First-principles data

PBE gives copper magnesium tin sulfide (#164) a unit-cell edge length a of 3.922 angstrom, a c-axis length of 14.00 angstrom, a density ρ of 3.547 g/cm3, a mean NN distance of 2.248 angstrom, a shortest Sn nearest-neighbour distance of 2.692 angstrom and a largest Sn–ligand distance in the first coordination shell of 2.692 angstrom.
PBEsol gives 2H-copper scandium oxide (#194) a unit-cell edge length a of 3.207 angstrom, a c-axis length of 11.32 angstrom, a density ρ of 4.627 g/cm3 and a mean NN distance of 1.890 angstrom. As measured, it has a = 3.223, c = 11.413 Å (delafossite, 2H).
r²SCAN predicts that InGa3AlP5 (#160) (+2.25% biaxial strain in the (0001) plane) has a unit-cell edge length a of 4.007 angstrom, a c-axis length of 47.70 angstrom, a density ρ of 3.798 g/cm3, a mean NN distance of 2.384 angstrom, a shortest P nearest-neighbour distance of 2.355 angstrom and a largest P–ligand distance in the first coordination shell of 2.552 angstrom.
PBE predicts that NaMnO2 (P-1) (+0.5% uniaxial strain along [001]) has a unit-cell edge length a of 2.851 angstrom, a cell length b of 3.259 angstrom, a c-axis length of 5.603 angstrom, a density ρ of 4.043 g/cm3, a mean NN distance of 2.031 angstrom and a shortest O nearest-neighbour distance of 1.918 angstrom. As measured, unstrained NaMnO2 (β, Pmmn) has a density of 4.2 g/cm³.
PBEsol gives Sn2Sb2Se5 (#8) a unit-cell edge length a of 13.00 angstrom, a cell length b of 5.810 angstrom, a c-axis length of 9.200 angstrom, a density ρ of 5.894 g/cm3, a mean NN distance of 2.778 angstrom and a conventional-cell β of 134.7 °.
PBE predicts that LaAlO3 (I4/mcm) (+1% uniaxial strain along [001]) has a unit-cell edge length a of 5.367 angstrom, a c-axis length of 7.739 angstrom, a density ρ of 6.374 g/cm3, a mean NN distance of 2.043 angstrom, a shortest La nearest-neighbour distance of 2.537 angstrom and a largest La–ligand distance in the first coordination shell of 2.895 angstrom. When unstrained LaAlO3 (perovskite, R-3c) is measured, the density is 6.532 g/cm³ (from unit-cell volume).
r²SCAN gives Fe2Se3O9 (#176) (+3% uniaxial strain along [0001]) (remark: not the ground state) a unit-cell edge length a of 7.853 angstrom, a c-axis length of 7.567 angstrom, a density ρ of 4.049 g/cm3, a mean NN distance of 1.739 angstrom, a shortest Se nearest-neighbour distance of 1.699 angstrom and a largest Se–ligand distance in the first coordination shell of 1.735 angstrom. Experiment gives unstrained Fe2Se3O9 (P63/m) a = 7.872, c = 7.326 Å (single crystal, single-crystal X-ray diffraction).
PBEsol gives Ba2SbNbTe6 (#164) a unit-cell edge length a of 7.527 angstrom, a c-axis length of 6.809 angstrom, a density ρ of 6.238 g/cm3 and a mean NN distance of 3.025 angstrom.
PBE gives ReMoN2O2 (#7) (at 2 GPa) a unit-cell edge length a of 4.998 angstrom, a cell length b of 4.778 angstrom, a c-axis length of 5.223 angstrom, a density ρ of 9.394 g/cm3, a mean NN distance of 2.014 angstrom and a shortest Mo nearest-neighbour distance of 2.018 angstrom.
PBE predicts that BaAl2PbO6 (#123) has a unit-cell edge length a of 3.901 angstrom, a c-axis length of 7.611 angstrom, a density ρ of 7.088 g/cm3 and a mean NN distance of 2.074 angstrom.
r²SCAN gives B2 PdAl (Pm-3m) (at 10 GPa) a unit-cell edge length a of 2.999 angstrom, a density ρ of 8.210 g/cm3, a mean NN distance of 2.597 angstrom, a shortest Pd nearest-neighbour distance of 2.597 angstrom, a largest Pd–ligand distance in the first coordination shell of 2.597 angstrom and a volume change of -5.026 %. As measured, PdAl (CsCl type (B2), high-temperature form, Pm-3m) at ambient pressure has a = 3.046 Å (X-ray diffraction). As measured, PdAl (cubic, Pm-3m) at ambient pressure has a density of 7.812 g/cm³ (phase stable above 1128 K, X-ray).
PBEsol gives a 2D sheet of vanadium(IV) selenide a unit-cell edge length a of 3.263 angstrom, a mean NN distance of 2.462 angstrom and a vertical distance between the top and bottom atoms of 3.170 angstrom.
PBEsol predicts that ZrTi4N5 (#12) has a unit-cell edge length a of 10.05 angstrom, a cell length b of 3.025 angstrom, a c-axis length of 7.428 angstrom, a density ρ of 5.957 g/cm3, a mean NN distance of 2.085 angstrom and a conventional-cell β of 119.4 °.
PBEsol gives YSc2AlN4 (#119) (+0.75% biaxial strain in the (001) plane) a unit-cell edge length a of 4.578 angstrom, a c-axis length of 8.866 angstrom, a density ρ of 4.680 g/cm3, a mean NN distance of 2.172 angstrom, a shortest Sc nearest-neighbour distance of 2.145 angstrom and a largest Sc–ligand distance in the first coordination shell of 2.313 angstrom.
PBEsol predicts that Mg3ZnO4 (#221) has a unit-cell edge length a of 4.228 angstrom, a density ρ of 4.444 g/cm3, a mean NN distance of 2.114 angstrom, a shortest O nearest-neighbour distance of 2.114 angstrom and a largest O–ligand distance in the first coordination shell of 2.114 angstrom.
r²SCAN gives BaCaTi2O6 (#123) (-1.6% uniaxial strain along [110]) a unit-cell edge length a of 3.907 angstrom, a c-axis length of 7.880 angstrom, a density ρ of 5.098 g/cm3, a mean NN distance of 2.100 angstrom, a shortest Ba nearest-neighbour distance of 2.735 angstrom and a largest Ba–ligand distance in the first coordination shell of 2.852 angstrom.
PBE+D3(BJ) gives WSeTe (#187) (-0.75% biaxial strain in the (0001) plane) a unit-cell edge length a of 3.359 angstrom, a c-axis length of 13.32 angstrom, a density ρ of 9.960 g/cm3, a mean NN distance of 2.627 angstrom, a shortest Se nearest-neighbour distance of 2.550 angstrom and a largest Se–ligand distance in the first coordination shell of 2.550 angstrom.
PBE predicts that Sm2Co15Ga2 (#166) has a unit-cell edge length a of 8.408 angstrom and a c-axis length of 12.25 angstrom.
PBEsol predicts that Cs2Pt3S2Se2 (#42) (+3% uniaxial strain along [100]) has a unit-cell edge length a of 6.703 angstrom, a cell length b of 10.94 angstrom, a c-axis length of 13.61 angstrom, a density ρ of 7.143 g/cm3, a mean NN distance of 2.660 angstrom and a shortest Pt nearest-neighbour distance of 2.342 angstrom.
PBE predicts that NbTi3O8 (#21) has a unit-cell edge length a of 5.466 angstrom, a cell length b of 9.725 angstrom, a c-axis length of 5.467 angstrom, a density ρ of 4.166 g/cm3, a mean NN distance of 1.969 angstrom and a shortest O nearest-neighbour distance of 1.947 angstrom.
PBE+D3(BJ) gives Ga2SeS (#187) (-2.4% uniaxial strain along [1-100]) a unit-cell edge length a of 3.635 angstrom, a c-axis length of 15.72 angstrom, a density ρ of 4.555 g/cm3, a mean NN distance of 2.401 angstrom, a shortest Se nearest-neighbour distance of 2.443 angstrom and a largest Se–ligand distance in the first coordination shell of 2.455 angstrom.
PBE predicts that TiTaAl6 (#12) has a unit-cell edge length a of 9.436 angstrom, a cell length b of 3.846 angstrom, a c-axis length of 7.693 angstrom, a density ρ of 5.091 g/cm3, a mean NN distance of 2.714 angstrom and a conventional-cell β of 114.1 °.
PBE gives In4Te2SeS (Cm) a unit-cell edge length a of 11.89 angstrom, a cell length b of 6.976 angstrom, a c-axis length of 8.352 angstrom, a density ρ of 5.512 g/cm3, a mean NN distance of 2.818 angstrom and a conventional-cell β of 134.1 °.
r²SCAN gives Sb (Pm-3m) a unit-cell edge length a of 3.086 angstrom, a density ρ of 6.877 g/cm3 and a mean NN distance of 3.086 angstrom. In experiments on it, a = 3.16 Å (diffraction). In experiments on Sb (antimony, A7 (arsenic type), R-3m), the density is 6.7 g/cm³.